First-principles data

Within PBE+D3(BJ), a neutral Cu vacancy in Sr2CuO2Br2 (I4/mmm) (35-atom cell, from the pure elements) (remark: doubtful) is found to have a ΔE_f of 1.2 eV.
Within TPSS, a free-standing 2D crystal of trigonal CoCl2 (cobalt(II) chloride) (P-3m1) (3 layers) is found to have a valence band maximum below the vacuum level of 6.6 eV.
A sheet of Pd2TeSeS2 was studied in DFT (PBE), where its mixing energy relative to isostructural Pd2TeSe3 and Pd2TeS3 sheets equals -3.724 meV/atom.
Within vdW-DF-C09, a neutral Bi-on-Te antisite (next to 3 Ge) in a sheet of GeBi2Te4 (under +1% of biaxial strain in its plane, 28-atom cell) (remark: doubtful) is found to have a workfunction of 4.8 eV.
Ag substituting for Mn in MnS (R-3m) (1 in 14) was studied in LAK, where its total magnetic moment per cell equals 4 μ_B and its largest single-site spin moment (m_max) equals 4.394 μ_B.
trigonal W2Ta intermetallic (P-3m1) was studied in DFT (PBE), where its mean density of states in a window of roughly ±0.4 eV centred on E_F equals 0.469 states/eV per atom.
A sheet of BiTeI (P63mc) (4 layers) was studied in PBE+D3(BJ) (remark: doubtful), where its EA equals 3.8 eV.
Within AM05, Cu incorporated on the Li sublattice in hexagonal LiAg3 intermetallic (P6_3/mmc) (25% Cu) (remark: doubtful) is found to have a mean density of states in a window of roughly ±0.4 eV centred on E_F of 0.288 states/eV per atom.
Cd3SeTe2 (C2) was studied in DFT (PBEsol), where its mean density of states in a window of roughly ±0.4 eV centred on E_F equals 0.069 states/eV per atom.
CoCu (P-6m2) was studied in DFT (PBEsol), where its mean density of states in a window of roughly ±0.2 eV centred on E_F equals 1.052 states/eV per atom, its mean carrier speed at the Fermi energy equals 3.106 10⁵ m/s, its spin polarisation of the electronic states near the Fermi level equals -67.72 % and its largest single-site spin moment (m_max) equals 1.618 μ_B.
Within PBE+D3(BJ), hexagonal TaMoSe4 (tantalum molybdenum selenide) (P-6m2) is found to have a lattice parameter a of 3.363 Å and a c-axis length of 12.45 Å.
I incorporated on the Se sublattice in 1T-platinum diselenide (P-3m1) (1 in 18) was studied in r2SCAN+rVV10, where its mean density of states in a window of roughly ±0.4 eV centred on E_F equals 0.270 states/eV per atom.
Within rev-vdW-DF2, a free-standing 2D crystal of monoclinic TaWMo2S8 (tantalum tungsten molybdenum sulfide) (Cm) (1 layer) is found to have an energy of cleavage of 0.4 J m-2.
A neutral As-on-P antisite (site 1 of 2) in Ga2Al5P2As5 (Cm) (42-atom cell, from the pure elements) was studied in DFT (PBE), where its ΔE_f equals 0.2 eV.
Within DFT (PBEsol), a monoclinic calcium carbide-II(010) slab (6.1 Å film) is found to have an EA of 3.2 eV.
A neutral Ge-on-Cr antisite in a sheet of GeCr2SiSe6 (30-atom cell) was studied in DFT (PBE) (remark: doubtful: the moment doesn't fit the electron count, so bands are partly filled on this k-mesh), where its total magnetic moment per cell equals 14.5 μ_B and its largest single-site spin moment (m_max) equals 2.858 μ_B.
SnSi2Ge3 (Cmc21) was studied in DFT (PBE), where its calculated density equals 4.494 g/cm^3, its mean NN distance equals 2.462 Å, its lattice parameter a equals 12.23 Å, its b lattice parameter equals 7.066 Å, its c-axis length equals 6.720 Å and its average distance d_avg from Si to the 4 nearest atoms equals 2.429 Å.
Within DFT (LDA), the (100) surface of W2Mo3 (C2/m) (12.9 Å film) is found to have a workfunction of 4.4 eV.
Within DFT (PBE), tetragonal CuIr intermetallic (P4/mmm) is found to have a cell volume per atom of 13 Å³/atom.
In experiments on GaTe0.5Se0.5 (alloy, monoclinic, C2/m), the band gap is 1.8 eV (nanostructure, photoluminescence). A neutral Se-on-Te antisite in Ga2TeSe (P63mc) (32-atom cell) was studied in r2SCAN+D3(BJ), where its calculated maximum gap around the Fermi energy equals 0.874 eV and its calculated HOMO-LUMO energy gap ΔE_HL equals 0.874 eV.
Within DFT (PBE), orthorhombic ordered TiTa0.5Nb0.5O4 (C222) (remark: doubtful: the cell and its end members may not have kept one structure) is found to have an excess enthalpy over a mechanical mixture of I-4m2 TiTaO4 and I-4m2 TiNbO4 of -1.225 meV/atom.
Measurements on IrSi (Pnma) find a work function of 5.08 eV (photoemission in UHV). Within DFT (PBEsol), the (001) surface of MnP-type IrSi (Pnma) (6.3 Å film) is found to have a workfunction of 5.0 eV.
A neutral vacancy on the In sublattice (site 3 of 4) in trigonal In2GaN3 (indium gallium nitride) (P3m1) (36-atom cell) was studied in PBE+D3, where its calculated HOMO-LUMO energy gap ΔE_HL equals 0.000 eV.
Within PBE+D3, a (001)-oriented surface of monoclinic CuP2 (copper diphosphide) (P2_1/c) (13.9 Å film) is found to have a valence band maximum below the vacuum level of 5.3 eV.